First-principles data

- LuGa2AlO6 (space group Cm): PBE calculated direct gap E_g,dir 2.862 eV
- CaIn2Si2O8 (space group P-3c1): rSCAN calculated direct gap E_g,dir 3.248 eV
- MgZn2O3 (space group Imm2), +2% uniaxial strain parallel to [010]: vdW-DF calculated direct gap E_g,dir 1.803 eV; vs experiment: MgZn2O3 (alloy, P63mc): band gap = 3.99 eV (film, optical transmission)
- Na2ZnBr4 (space group Pnma), biaxially strained by -1.5% in the (001) plane: HSE06@PBE calculated direct gap E_g,dir 4.996 eV
- MgCdZnO3 (space group Cm), biaxially strained by +3% in the (001) plane: LDA calculated direct gap E_g,dir 0.630 eV
- SrCaZr2O6 (space group Imm2): PBEsol calculated direct gap E_g,dir 3.684 eV
- Al5InN6 (space group P31m), +1.5% biaxial strain in the (0001) plane: HSE06 calculated direct gap E_g,dir 3.951 eV
- SnSi3Ge4 (space group P-4m2): HSE06@PBE calculated direct gap E_g,dir 0.898 eV
- YSc2In2N5 (space group R3m), biaxially strained by +1.5% in the (0001) plane: PBE calculated direct gap E_g,dir 1.879 eV
- Ba2TiSnO6 (space group Fm-3m): r2SCANh calculated direct gap E_g,dir 4.565 eV
- Ba3Y2S6 (space group I4/mmm): r2SCAN calculated direct gap E_g,dir 1.984 eV
- hexagonal LiI, biaxially strained by -1.5% in the (0001) plane: GW (G₀W₀@PBE) calculated direct gap E_g,dir 6.399 eV; vs experiment: LiI (P63mc): optical gap = 6.12 eV (film, exciton spectrum)
- NaLiTaNbO6 (space group R3), biaxially strained by +2% in the (10-10) plane, cell otherwise fixed: LDA calculated direct gap E_g,dir 3.076 eV
- Sr2ZrTiO6 (space group Amm2): PBEsol calculated direct gap E_g,dir 3.110 eV
- SnBi2Sb2Te7 (space group P3m1), +2.4% biaxial strain in the (0001) plane, other dimensions held: PBE0@PBE (remark: doubtful: the step to a band edge, which was taken from another method's bands, may not hold here) calculated direct gap E_g,dir 0.780 eV
- ZrSiC2 (space group P3m1), keeping the TiSiC2 lattice: AM05 calculated direct gap E_g,dir 0.851 eV
- Sn3S4Se2 (space group P-3m1): HSE06@PBE calculated direct gap E_g,dir 1.595 eV
- Cd2SeTe (space group P3m1): RPBE calculated direct gap E_g,dir 0.277 eV
- In3AlN4 (space group P3m1), keeping the Ga3AlN4 lattice: GW (G₀W₀@PBE) calculated direct gap E_g,dir 1.567 eV
- Al2InN3 (space group Cmc21), biaxially strained by +3% in the (001) plane: GLLB-SC calculated direct gap E_g,dir 3.136 eV
- Cd2Hg2SeTe3 (space group Cm), under +2.25% shear between [100] and [010]: RPBE (remark: doubtful: the gap is so narrow that the bands may be crossed or inverted) calculated direct gap E_g,dir 0.036 eV
- Ba4P2FCl (space group C2/m), biaxially strained by +1% in the (010) plane: HSE06@PBE calculated direct gap E_g,dir 1.793 eV
- Ga2Al4PAs5 (space group P3m1), under +1.2% shear between [0001] and [1-100]: PBEsol+D3(BJ) calculated direct gap E_g,dir 1.125 eV
- Hf3TiO8 (space group P-4m2): PBE0 calculated direct gap E_g,dir 4.553 eV
- Ge3Si (space group P3m1), biaxially strained by -1.5% in the (0001) plane: B3PW91 calculated direct gap E_g,dir 1.483 eV
- LuInGa2O6 (space group P-3m1): HSE06 calculated direct gap E_g,dir 3.867 eV
- YCu3Se3 (space group R-3): LDA calculated direct gap E_g,dir 0.920 eV; vs experiment: YCu3Se3 (trigonal, P-3): band gap = 0.88 eV (thermal gap from conductivity)
- Au4NF (space group P-43m), under an applied pressure of 5 GPa: B3LYP calculated direct gap E_g,dir 1.188 eV
- orthorhombic GeSe, -1.5% uniaxial strain parallel to [001]: GW (G₀W₀@PBE) calculated direct gap E_g,dir 1.150 eV; vs experiment: unstrained GeSe (orthorhombic layered, Pnma): smallest direct gap = 1.21 eV (300 K, photoreflectance)
- cubic perovskite KMgF3 (space group Pm-3m), +3.6% biaxial strain in the (001) plane, other dimensions held: PBE0@PBE calculated direct gap E_g,dir 9.736 eV
- InGaAl2N4 (space group Pm), -1.2% biaxial strain in the (010) plane: HSE06@PBE calculated direct gap E_g,dir 3.049 eV
- HfZr3O8 (space group I-42m): HSE06@PBE calculated direct gap E_g,dir 6.197 eV